Simulation summary

F6MnNi (R-3) by hybrid DFT (HSE06) -> calculated largest energy gap near the Fermi level 3.563 eV, calculated E_LUMO − E_HOMO 3.563 eV, maximum spin magnetic moment on a single atom 2.944 μB
wurtz-stannite Ag2CdS4Si by RS-DDH -> calculated largest energy gap near the Fermi level 2.370 eV, calculated E_LUMO − E_HOMO 2.370 eV; vs measured: band gap 2.56 eV (powder, diffuse reflectance)
LiNiPO4 (Cmcm), Ge substituting for P, 1 in 6 by mBEEF -> calculated largest energy gap near the Fermi level 1.882 eV, calculated E_LUMO − E_HOMO 0.000 eV; vs measured: undoped LiNiPO4 (Pnma): optical gap 5.1 eV (powder, main absorption edge in diffuse reflectance)
CdCu2S3SeSn (Cm), neutral point defect Sn_S (site 1 of 2), calculated in a cell of 32 atoms by hybrid DFT (HSE06) -> calculated largest energy gap near the Fermi level 0.295 eV, calculated E_LUMO − E_HOMO 0.295 eV
Na2H4NiSe2O10 (P-1), N substituting for O (site 4 of 5), 1 in 20 by DD-r²SCANH -> calculated largest energy gap near the Fermi level 4.969 eV, calculated E_LUMO − E_HOMO 4.969 eV, cell spin magnetic moment 5 μB, maximum spin magnetic moment on a single atom 1.824 μB
InLiNiZr (F-43m) by GW (G0W0 from PBEsol) -> calculated largest energy gap near the Fermi level 0.974 eV, calculated E_LUMO − E_HOMO 0.974 eV
alpha-PbO2-type germanium(IV) oxide (Pbcn), point defect P_O, 1-in-16 replacement by r²SCAN+D3(BJ)-ATM -> calculated largest energy gap near the Fermi level 1.193 eV, calculated E_LUMO − E_HOMO 0.000 eV; vs measured: undoped GeO2 (rutile, P42/mnm): band gap 4.68 eV (10 K, optical absorption)
Bi5SbS4Te5 (Cm), Ge substituting for Bi (site 2 of 5), 20% Ge by HSE06+D3(BJ) -> calculated largest energy gap near the Fermi level 0.300 eV, calculated E_LUMO − E_HOMO 0.000 eV
Al6HfO12Sr (C2), neutral point defect v_O (site 2 of 6), calculated in a cell of 40 atoms by hybrid DFT (HSE06) -> calculated largest energy gap near the Fermi level 3.735 eV, calculated E_LUMO − E_HOMO 3.735 eV
wurtz-stannite Cu2MgS4Si, point defect Pt_Cu, doped with 25% platinum by hybrid DFT (HSE06) -> calculated largest energy gap near the Fermi level 2.323 eV, calculated E_LUMO − E_HOMO 0.000 eV; vs measured: undoped Cu2MgS4Si (Pmn21): band gap 3.2 eV (powder, UV/Vis/NIR diffuse reflectance)
ordered Cs0.5K0.5CdSb (P-3m1) by r²SCAN+D4 -> calculated largest energy gap near the Fermi level 0.518 eV, calculated E_LUMO − E_HOMO 0.518 eV
ordered Hg0.4Zn0.6S0.8Se0.2 (I-4m2), neutral point defect Se_Hg, calculated in a cell of 30 atoms by hybrid DFT (HSE06) -> calculated largest energy gap near the Fermi level 1.706 eV, calculated E_LUMO − E_HOMO 1.706 eV
As2Ga3In3Sb4 (Pmm2), point defect B_Ga (site 1 of 3), 1-in-6 replacement by hybrid DFT (HSE06) -> calculated largest energy gap near the Fermi level 0.276 eV, calculated E_LUMO − E_HOMO 0.276 eV
AsKLi2 (Pmmn) by DFT (r2SCAN) -> calculated largest energy gap near the Fermi level 1.202 eV, calculated E_LUMO − E_HOMO 1.202 eV
Ag5AuTe8 (I-4) by hybrid DFT (HSE06) -> calculated largest energy gap near the Fermi level 0.377 eV, calculated E_LUMO − E_HOMO 0.377 eV
ordered Sc0.25Al0.75N (Amm2) by DFT (PBEsol) -> calculated largest energy gap near the Fermi level 2.814 eV, calculated E_LUMO − E_HOMO 2.814 eV